DFT results

Compound	Symmetry	System	Method	Volume [Å³ per atom]	measured
Pb4Sn3S6Se	Cm	-2% uniaxial strain along [010]	PET-OMAD-S (machine-learned potential)	25.1	-
monoclinic iron orthoniobate	P2/c	(001) biaxial strain, ε = -1%	MACE-MPA-0 (machine-learned potential)	11.3	unstrained FeNbO4 (P2/c): volume = 10.82 Å³/atom (diffraction)
columbite-type stannic oxide	-	-1.2% strain applied along the [001] axis	HSE06 hybrid DFT	11.8	unstrained SnO2 (P42/mnm): volume = 11.92 Å³/atom (diffraction)
Co3Pt2Al3	R-3m	-	MACE-MPA-0 (machine-learned potential)	13.4	-
niobium dioxide	Pbca	-	r2SCAN meta-GGA	11.7	NbO2 (I41/a): volume = 11.68 Å³/atom (diffraction)
C₄H₅BrN₂O	P1̄	at a pressure of 2 GPa	PET-MAD-S 1.6+D3(BJ) (machine-learned potential)	9.5	C4H5BrN2O (P-1) at ambient pressure: volume = 11.53 Å³/atom (293 K, diffraction)
rutile molybdenum dioxide	-	(110) biaxial strain, ε = -0.75%	PET-OMat-S (machine-learned potential)	11.8	unstrained MoO2 (P42/mnm): volume = 11.02 Å³/atom (diffraction)
Fe5GaGe2	I4/mmm	-	DFT (PBEsol)	11.2	-